First-principles data

| Crystal | Space group | Theory | Remark | Energy of formation [eV/atom] | measured |
|---|---|---|---|---|---|
| Al₂CTe | P4̄m2, #115 | r2SCAN | - | -0.15 | - |
| ordered MgS₀.₂Te₀.₈ | I4̄, #82 | PBEsol+D3(BJ) | - | -0.89 | - |
| ordered In₀.₂₅Ga₀.₅Al₀.₂₅Sb | P3m1, #156 | r2SCAN | - | -0.22 | - |
| MgSnPBi | I2₁2₁2₁, #24 | r2SCAN | - | -0.19 | - |
| K₃AuO₂ | Ibam, #72 | optB88-vdW | doubtful: it includes the strain energy of another functional's geometry | -1.23 | - |
| Li₂MgSnSe₂Te₂ | C2, #5 | HSE06 | - | -0.92 | - |
| ZrPd₂Ga | Fm3̄m, #225 | RPA@r2SCAN | - | -0.77 | - |
| SiO2 | Cc | TM | - | -2.84 | formation enthalpy = -907.4 kJ/mol (298.15 K, assessed thermochemical data) |
| TlHI₂ | C2/c, #15 | rVV10 | - | -0.49 | - |
| ordered CsGeBr₀.₅Cl₂.₅ | Cm, #8 | PET-MAD-S 1.6 (machine-learned potential) | - | -1.45 | - |
| Ni4TeS3 | Pm | rVV10 | - | -0.35 | - |
| Li2Ta2SeS3 | P3m1 | PET-OMat-S (machine-learned potential) | - | -1.21 | - |
| SnMg3SeTe3 | Pmm2 | SevenNet-l3i5 (machine-learned potential) | - | -0.73 | - |
| RbNa₂OCl | P4/mbm, #127 | MACE-MPA-0+D3(BJ) (machine-learned potential) | doubtful | -1.58 | - |
| Ca3AlGa2Si2TaO14 | C2 | HSE06 | - | -2.89 | - |
| Ga3AlSb4 | Pmm2 | BEEF-vdW | - | -0.16 | - |